Computed values

revPBE+D3 gives Bi4Si3O12 [I-43d] a volume per atom of 14.4 Å³ per atom. In the lab, it shows a volume of 14.28 Å³/atom (diffraction).